Within HISS, Cd$_4$GaP$_7$ in P1, #1 (middle pair) is found to have a calculated max. energy gap near E$_F$ of 0.826 eV and a calculated HOMO-LUMO gap of 0.826 eV.

Sb replacing W in Ba$_3$O$_9$W$_2$ in R$\bar{3}$c, #167 (1 out of 4) was studied in DD-RSH-CAM, where its calculated max. energy gap near E$_F$ equals 4.298 eV, its calculated HOMO-LUMO gap equals 1.875 eV, its total spin moment m$_s$ of the cell equals 1 Bohr magnetons and its max. atomic spin moment m$_s$ equals 0.332 Bohr magnetons.

Hf replacing Zr in Cl$_2$I$_4$Rb$_2$Zr in C2/m, #12 (1 out of 4) was studied in HSE06, where its calculated max. energy gap near E$_F$ equals 2.954 eV and its calculated HOMO-LUMO gap equals 2.954 eV.

Within HSE06, Au replacing Cd (next to 4 S) in ordered Mg$_{0.4}$Cd$_{0.6}$S$_{0.8}$Te$_{0.2}$ in I$\bar{4}$m2, #119 (1 out of 15) (remark: doubtful: the cell isn't fully relaxed) is found to have a calculated max. energy gap near E$_F$ of 1.506 eV, a calculated HOMO-LUMO gap of 0.128 eV, a total spin moment m$_s$ of the cell of 1 Bohr magnetons and a max. atomic spin moment m$_s$ of 0.330 Bohr magnetons.

A neutral Pb-on-Na antisite (site 2 of 2) in Na2PbCdCl6 in R3 (30-atom cell) was studied in r²SCAN, where its calculated max. energy gap near E$_F$ equals 3.620 eV and its calculated HOMO-LUMO gap equals 0.000 eV.

Within HSE06, Hg replacing Cu in AlCdCuTe$_3$ in Cm, #8 (1 out of 6) is found to have a calculated max. energy gap near E$_F$ of 1.331 eV and a calculated HOMO-LUMO gap of 0.000 eV.

Br replacing Se (site 2 of 2) in ordered MoS$_{0.25}$Se$_{0.5}$Te$_{1.25}$ in Cm, #8 (1 out of 4) was studied in rVV10, where its calculated max. energy gap near E$_F$ equals 0.471 eV and its calculated HOMO-LUMO gap equals 0.000 eV.

Within vdW-DF-cx, Mo replacing Nb in AsClNbO$_5$Rb in P4/nmm, #129 (1 out of 4) (remark: doubtful) is found to have a calculated max. energy gap near E$_F$ of 2.090 eV.

Sn replacing As in As$_4$BrKO$_6$ in P6/mmm, #191 (1 out of 12) was studied in optB86b-vdW, where its calculated max. energy gap near E$_F$ equals 1.948 eV and its calculated HOMO-LUMO gap equals 0.337 eV.

AgF$_4$K in I4/mcm, #140 was studied in LDA (remark: doubtful), where its calculated max. energy gap near E$_F$ equals 3.573 eV.

Li replacing Al in TiSi2-type Al$_2$Ru (1 out of 16) was studied in HSE06, where its calculated max. energy gap near E$_F$ equals 0.286 eV and its calculated HOMO-LUMO gap equals 0.000 eV. As measured, undoped Al2Ru (Fddd) has a band gap of 0.3 eV (polycrystal, 95% dense, Arrhenius fit of resistivity above 500 K).

HgZn2Te3 in C2 was studied in MGGAC, where its calculated max. energy gap near E$_F$ equals 1.226 eV and its calculated HOMO-LUMO gap equals 1.226 eV.

Lu substituting for Ag in AgBC4N4 in P-43m (1 in 4) was studied in r²SCAN, where its calculated max. energy gap near E$_F$ equals 3.432 eV and its calculated HOMO-LUMO gap equals 0.401 eV.

Within PBEsol, Ca replacing Nb in monoclinic NbO$_4$Y (1 out of 8) is found to have a calculated max. energy gap near E$_F$ of 3.059 eV and a calculated HOMO-LUMO gap of 0.000 eV. Experimentally, undoped NbO4Y (C2/c) has a band gap of 4.1 eV (powder, absorption edge and luminescence excitation).

Within LDA, As replacing O (site 1 of 2) in Al$_2$O$_3$ in Pbcn, #60 (1 out of 24) is found to have a calculated max. energy gap near E$_F$ of 2.001 eV and a calculated HOMO-LUMO gap of 0.230 eV. In experiments on undoped Al2O3 (phase not stated), the band gap is 8.8 eV (approximate).

Ti substituting for In (next to 3 As and 1 Sb) in In8As7Sb in P-4m2 (1 in 16) was studied in HSE06 (remark: doubtful), where its calculated max. energy gap near E$_F$ equals 0.568 eV.

Within OFR2, a neutral vacant S site (site 2 of 2) in ordered Ba$_{0.5}$Sr$_{0.5}$CuSF in P4mm, #99 (32 atoms/cell) is found to have a calculated max. energy gap near E$_F$ of 1.763 eV and a calculated HOMO-LUMO gap of 1.763 eV.

CdSe in R3m was studied in DD-RSH-CAM, where its calculated max. energy gap near E$_F$ equals 1.963 eV and its calculated HOMO-LUMO gap equals 1.963 eV. When CdSe (phase not stated) is measured, the band gap is 1.7 eV (n-type electrode).

Within HISS, a neutral vacant O site (3-fold site) in CoCuMgO$_4$ in Imma, #74 (28 atoms/cell) is found to have a calculated max. energy gap near E$_F$ of 1.586 eV, a calculated HOMO-LUMO gap of 1.586 eV, a total spin moment m$_s$ of the cell of 10 Bohr magnetons and a max. atomic spin moment m$_s$ of 1.759 Bohr magnetons.

Within PBEsol, the neutral Rb self-interstitial in CN$_2$Rb$_2$ in C2/m, #12 (35 atoms/cell) is found to have a calculated max. energy gap near E$_F$ of 2.285 eV and a calculated HOMO-LUMO gap of 0.266 eV.

Neutral antisite Te on the Pb sublattice (Te(Pb)) in UPb2TeO8 in P2_1/c (24-atom cell) was studied in B3PW91 (remark: doubtful), where its calculated max. energy gap near E$_F$ equals 1.909 eV.

Sn replacing Si in cubic CaO$_3$Si perovskite (1 out of 8) was studied in HLE16, where its calculated max. energy gap near E$_F$ equals 3.482 eV and its calculated HOMO-LUMO gap equals 3.482 eV.

Within HSE06, Al replacing Zn (site 2 of 3) in Hg$_3$S$_2$Se$_4$Zn$_3$ in P3m1, #156 (1 out of 12) is found to have a calculated max. energy gap near E$_F$ of 0.415 eV and a calculated HOMO-LUMO gap of 0.000 eV.

Within HSE06, Ge replacing As (next to 4 Ga) in AsGa$_2$InSb$_2$ in Pm, #6 (1 out of 4) is found to have a calculated max. energy gap near E$_F$ of 0.349 eV and a calculated HOMO-LUMO gap of 0.000 eV.